DFT results

Task: estimate the PBEsol result for NaScSe$_2$ (P3m1).
Answer: CBM effective mass 0.99 m_0

In experiments on LaSb (Fm-3m), the volume is 34.35 Å³/atom (diffraction).
Q: What does r2SCAN give for rock-salt LaSb (Fm-3m)?
A: The V/N is 35 Å³/atom.

Experimentally, Nb2O5 (phase not stated) has a density of 4.47 g/cm³.
Task: estimate the HSE06 result for N-diniobium pentoxide (C2/m).
Answer: length of lattice vector a 28.65 Å, lattice parameter b 3.785 Å, c-axis lattice parameter 17.66 Å, density ρ 4.507 g/cm3, average distance from each atom to its closest neighbor 1.847 Å and cell angle beta (conventional cell) 125.1 degrees

Task: estimate the vdW-DF-cx result for Ag$_2$Al$_4$CoPt (P4mm).
Answer: near-Fermi-level density of states (DOS, window half-width ≈ 0.2 eV) 0.353 states/eV per atom, spin polarization near the Fermi level -8.82 % and largest single-site spin moment (m$_{max}$) 0.490 Bohr magnetons

In experiments on Li2O (Fm-3m) at ambient pressure, the band gap is 8.0 eV (single crystal).
Q: What does WC give for dilithium oxide (Li$_2$O) (Pnma) (at a pressure of 16 GPa)?
A: The calculated band gap is 7.2 eV.

Q: What does LDA give for PtTe$_4$W (P2/m) (remark: doubtful: the average over energy may be far from the value at the Fermi level itself, and can even change the other way)?
A: The near-Fermi-level density of states (DOS, window half-width ≈ 0.2 eV) is 0.621 states/eV per atom.

Task: estimate the r2SCAN+rVV10 result for MoTa$_4$Te$_{10}$ (R3m).
Answer: formation energy -0.4 eV/atom

Task: estimate the BLYP result for TaAg4 (C2/m) (remark: doubtful: it includes the strain energy of another functional's geometry).
Answer: formation energy 0.5 eV/atom

Task: estimate the EAM (force field) result for Co$_2$Ni$_3$W$_2$ (Cmmm).
Answer: V/N 13 Å³/atom

Task: estimate the r2SCAN+rVV10 result for MoSn4C5 (P3m1).
Answer: reflectivity at 589 nm 28.33 %, refractive index n (λ = 589 nm) 3.030, k at 589 nm 0.819, refractive index n (λ = 193 nm) 2.183 and k at 193 nm 2.185

Task: estimate the PBEsol result for AlO$_3$Ti (R-3) (biaxial ε$_∥$ = +1%, (0001) plane).
Answer: near-Fermi-level density of states (DOS, window half-width ≈ 0.2 eV) 0.401 states/eV per atom, spin polarization near the Fermi level 98.56 %, largest single-site spin moment (m$_{max}$) 0.830 Bohr magnetons, energy relative to the unstrained structure 2.360 meV atom⁻¹ and direction-averaged in-plane stress σ$_{ip}$ (positive for tension) 4.179 GPa

Q: What does PBEsol give for Mo$_3$RuV$_4$ (P4/mmm)?
A: The near-Fermi-level density of states (DOS, window half-width ≈ 0.2 eV) is 0.627 states/eV per atom.

Q: What does PBEsol give for Cd$_2$MgSn$_2$Te$_5$ (R-3m)?
A: The compression modulus is 51 GPa.

Q: What does GLLB-SC give for AsBrC (R3m) (biaxial ε$_∥$ = -1%, (0001) plane)?
A: The hole effective mass (harmonic mean over directions) is 1.428 m_0.

Q: What does r2SCAN+D3(BJ) give for Br$_{10}$CsP$_2$Rb$_3$ (Pmm2)?
A: The hole effective mass (harmonic mean over directions) is 1.685 m_0.

Q: What does r2SCAN+D4 give for F$_2$LiO$_4$Sb$_3$ (Amm2)?
A: The lowest q = 0 optical phonon frequency ν$_{opt}$ (minus sign if imaginary) is -98.14 cm-1, the average electronic part of the relative permittivity is 4.022 and the zero-frequency electronic refractive index (directional average) is 2.005.